Computed values

crystal & symmetry & case & method & result & expt. \\
\hline
CrMoB8 & Pmn21 & at 8 GPa & r²SCAN & lattice parameter a 2.883 Å; unit cell dimension b 11.14 Å; unit cell dimension c 4.803 Å; volumetric mass density 5.048 g/cm^3; nearest-neighbor distance averaged over all atoms 1.812 Å; average Mo-site bond length (12 nearest neighbors) 2.243 Å & - \\
C₆H₆S₆ & P2₁/c & - & HSE06+D3 & lattice parameter a 8.100 Å; unit cell dimension b 6.181 Å; unit cell dimension c 10.33 Å; volumetric mass density 1.778 g/cm^3; nearest-neighbor distance averaged over all atoms 1.311 Å; lattice angle β of the conventional cell 102.3 deg & a = 8.111, b = 6.146, c = 10.242 Å (293 K, X-ray diffraction, on the paper's own axes) \\
NbCo3B2 & P6/mmm & - & r²SCAN & lattice parameter a 4.798 Å; unit cell dimension c 2.923 Å; volumetric mass density 8.303 g/cm^3; nearest-neighbor distance averaged over all atoms 2.139 Å & - \\
Ta₃Ni₄ & I4/mmm & - & r²SCAN & lattice parameter a 3.143 Å; unit cell dimension c 19.38 Å; volumetric mass density 13.49 g/cm^3; nearest-neighbor distance averaged over all atoms 2.574 Å; minimum distance from Ta to its nearest neighbors 2.574 Å; distance from Ta to its farthest first-shell neighbor 3.144 Å & - \\
AgPt₇ & R3̄m & at 5 GPa & r²SCAN & lattice parameter a 2.761 Å; unit cell dimension c 55.30 Å; volumetric mass density 20.10 g/cm^3; nearest-neighbor distance averaged over all atoms 2.761 Å; minimum distance from Pt to its nearest neighbors 2.761 Å; distance from Pt to its farthest first-shell neighbor 2.843 Å & - \\
Ti₂CoAl & I4/mmm & - & GGA-PBEsol & lattice parameter a 4.074 Å; unit cell dimension c 13.50 Å; volumetric mass density 5.385 g/cm^3; nearest-neighbor distance averaged over all atoms 2.570 Å & - \\
Hg3Cu7 & C2/m & -1.5% uniaxial strain along [001] & r²SCAN & lattice parameter a 13.95 Å; unit cell dimension b 3.987 Å; unit cell dimension c 5.322 Å; volumetric mass density 12.12 g/cm^3; nearest-neighbor distance averaged over all atoms 2.602 Å; minimum distance from Hg to its nearest neighbors 2.590 Å & - \\
Sn4Si3 & R3m & - & r²SCAN & lattice parameter a 4.300 Å; unit cell dimension c 74.26 Å; volumetric mass density 4.685 g/cm^3; nearest-neighbor distance averaged over all atoms 2.597 Å & - \\
PdV2S2Se4 & C2/m & - & r²SCAN+D3(BJ) & lattice parameter a 12.11 Å; unit cell dimension b 3.154 Å; unit cell dimension c 9.848 Å; volumetric mass density 5.689 g/cm^3; nearest-neighbor distance averaged over all atoms 2.400 Å; lattice angle β of the conventional cell 114.1 deg & - \\
CuInSnTeSe3 & P1 & +1.2% uniaxial strain along [010] & HSE & lattice parameter a 5.915 Å; unit cell dimension b 5.784 Å; unit cell dimension c 7.059 Å; volumetric mass density 5.479 g/cm^3; nearest-neighbor distance averaged over all atoms 2.529 Å; minimum distance from Cu to its nearest neighbors 2.474 Å & - \\
Sr₃Cu₂Zn₂Sb₄ & P3̄m1 & - & GGA-PBEsol & lattice parameter a 4.481 Å; unit cell dimension c 16.32 Å; volumetric mass density 5.899 g/cm^3; nearest-neighbor distance averaged over all atoms 2.824 Å & - \\
CaScSb₂ & I4/mmm & +3.6% biaxial strain in the (001) plane & r²SCAN & lattice parameter a 4.679 Å; unit cell dimension c 21.98 Å; volumetric mass density 4.534 g/cm^3; nearest-neighbor distance averaged over all atoms 3.090 Å; minimum distance from Sc to its nearest neighbors 2.904 Å; distance from Sc to its farthest first-shell neighbor 3.309 Å & - \\
C₆N₆O₃ & P2₁/c & - & r²SCAN+D3(BJ) & lattice parameter a 13.50 Å; unit cell dimension b 8.744 Å; volumetric mass density 1.743 g/cm^3; nearest-neighbor distance averaged over all atoms 1.273 Å; lattice angle β of the conventional cell 96.21 deg; minimum distance from N to its nearest neighbors 1.153 Å & a = 13.639, b = 8.899, c = 6.925 Å (single crystal, 293 K, single-crystal diffraction, on the paper's own axes) \\
Ta₂MoPd₉ & P4/mmm & +2.4% biaxial strain in the (001) plane & GGA-PBEsol & lattice parameter a 4.010 Å; unit cell dimension c 11.40 Å; volumetric mass density 12.83 g/cm^3; nearest-neighbor distance averaged over all atoms 2.724 Å; minimum distance from Pd to its nearest neighbors 2.688 Å; distance from Pd to its farthest first-shell neighbor 2.836 Å & - \\
carbon dioxide & Pbcn & at 4.5 GPa & HSE06+D3 & lattice parameter a 4.447 Å; unit cell dimension b 5.841 Å; unit cell dimension c 5.432 Å; volumetric mass density 2.072 g/cm^3; nearest-neighbor distance averaged over all atoms 1.160 Å; minimum distance from O to its nearest neighbors 1.160 Å & CO2 (dry ice, Pa-3) at ambient pressure: density = 1560 kg/m³ \\
NpCuPO & P4/nmm & - & GGA-PBEsol & lattice parameter a 3.718 Å; unit cell dimension c 8.058 Å; volumetric mass density 10.36 g/cm^3; nearest-neighbor distance averaged over all atoms 2.303 Å; minimum distance from O to its nearest neighbors 2.268 Å; distance from O to its farthest first-shell neighbor 2.268 Å & a = 3.773 Å (single crystal, 100 K, single-crystal X-ray diffraction) \\